1. rhombohedral ordered Ba₁.₅Sr₀.₅MgTeO₆ (space group No. 160): r2SCAN formation energy -2.54 eV/atom
2. hexagonal Ni₄InSb (space group No. 187): r2SCAN volume 13.6 Å³/atom
3. orthorhombic Na₆InSn₂ (space group No. 63): r2SCAN density 3.42 g/cm³, energy above competing phases 29 meV/atom, cohesive energy 1.92 eV/atom, states at Fermi level 0.21 per eV per atom
4. Al2Se3 (space group Cc): r²SCAN+rVV10 volume 24.8 Å³/atom [experiment: volume 24.63 Å³/atom (diffraction)]
5. cubic spinel zinc indate: r²SCAN0 volume 12.4 Å³/atom
6. monoclinic Al(NO₃)₃·6H₂O (0 1 0) surface (space group No. 15): r2SCAN surface energy 0.24 J/m2
7. orthorhombic Mg₃MoN₄ (space group No. 31): DD-RSH-CAM with spin-orbit coupling calculated excess of the least direct gap over the band gap by DD-RSH-CAM 0.06 eV
8. orthorhombic BaIn₂Bi (space group No. 63): LDA formation energy -0.51 eV/atom
9. monoclinic BaLaF₅ (space group No. 14): r2SCAN bulk modulus 67 GPa
10. ilmenite-type magnesium metastannate: r²SCAN+rVV10 volume 11.2 Å³/atom
11. chalcopyrite copper indium selenide (space group No. 122): r²SCAN+rVV10 volume 24.2 Å³/atom [experiment: volume 24.26 Å³/atom (diffraction)]
12. orthorhombic Y₃Mg₂Os (space group No. 65): r2SCAN volume 24.9 Å³/atom
13. Hf3Ge (space group P42/n): r²SCAN, from the optical spectrum plasma energy of the free electrons 1.79 eV
14. cubic ordered In₀.₂₅Al₀.₇₅P (space group No. 215): r2SCAN electronic permittivity by r2SCAN 7.85
15. B1 yttrium(III) nitride: HSE06 formation energy -1.81 eV/atom [experiment: formation enthalpy -1.56 eV/atom (298 K)]
16. monoclinic V₈Mo₄Cr (space group No. 12): isotropic Eliashberg theory in r²SCAN superconducting temperature by isotropic Eliashberg theory in r2SCAN, with any correction for spin-orbit coupling 4.2 K
17. tetragonal Y₂Ni₄AlSi₃ (1 1 2) surface (space group No. 115), spin polarization neglected: PBEsol surface energy 1.78 J/m2
18. rhombohedral LiTbS₂ (space group No. 166): a photodiode's simulation (drift-diffusion, with HSE06's gap and AMSET on r²SCAN's bands) (remark: for evenly absorbed light, since the calculation absorbs none) saturation current density 5680.8 A/cm²
19. orthorhombic Nb₃SiTe₆ (space group No. 62): r²SCAN+rVV10 (remark: the magnetic order is undecided) magnetic moment 0.04 μB/atom
20. tetragonal CaNb₂Ru₃ (space group No. 123): r2SCAN formation energy -0.24 eV/atom
21. tetragonal CaLa₂Se₄ (1 0 0) surface (space group No. 122): r²SCAN+rVV10 (remark: may be polar) surface energy 1.07 J/m2
22. orthorhombic Ba₂SrTi₃O₉ (space group No. 35): r2SCAN volume 12.6 Å³/atom
23. tetragonal Zn₂GeSe₄ (space group No. 82), temperature: 300, grain: 20: Boltzmann equation in r²SCAN mean lattice thermal conductivity at 300 K by the Boltzmann equation in r2SCAN 7.33 W/(m K), lattice thermal conductivity in its worst direction at 300 K by the Boltzmann equation in r2SCAN 6.45 W/(m K), ratio of the best direction's lattice thermal conductivity to the worst's at 300 K by the Boltzmann equation in r2SCAN 1.20, mean width of the phonons, as a share of their frequency, at 300 K by the Boltzmann equation in r2SCAN 0.89 %, share of the lattice thermal conductivity that is tunnelling between modes at 300 K by the Boltzmann equation in r2SCAN 0.89 %, mean lattice thermal conductivity in r2SCAN at 300 K in grains of 20 nm 1.91 W/(m K)
24. Co4Ni3 (space group P63/m), (12-30) surface: r²SCAN+rVV10 work function 4.86 eV
25. InSbTe3 (space group R3m): rev-vdW-DF2 volume 35.1 Å³/atom
26. tetragonal bismuthyl iodide: HSE06+D3 formation energy -1.00 eV/atom
27. Bi2MgO4 (space group C2/m), (001) surface: r2SCAN surface energy 0.25 J/m2
28. rhombohedral GeP₂S₆ (space group No. 146): r²SCAN+rVV10 calculated least direct gap 1.33 eV
29. orthorhombic GeS (germanium(II) sulfide) (space group No. 36): r²SCAN+rVV10 formation energy -0.27 eV/atom [experiment: GeS (Pnma): formation enthalpy -17 kcal/mol, or -0.369 eV/atom (298 K)]
30. monoclinic Sr₂LaSbO₆ (space group No. 14): HSE06 formation energy -2.67 eV/atom
31. tetragonal YScV₂O₈ (space group No. 119): Boltzmann equation in r²SCAN+U share of the lattice thermal conductivity that is tunnelling between modes at 300 K by the Boltzmann equation in r2SCAN+U 24.00 %, ratio of the best direction's lattice thermal conductivity to the worst's at 300 K by the Boltzmann equation in r2SCAN+U 1.18, lattice thermal conductivity in its worst direction at 300 K by the Boltzmann equation in r2SCAN+U 2.69 W/(m K), mean width of the phonons, as a share of their frequency, at 300 K by the Boltzmann equation in r2SCAN+U 5.00 %, mean lattice thermal conductivity in r2SCAN+U at 300 K 2.85 W/(m K)
32. orthorhombic CaSn₂O₃ (space group No. 62): r²SCAN+rVV10 lattice thermal conductivity in its best direction at 300 K by the Boltzmann equation in r2SCAN 10.18 W/(m K)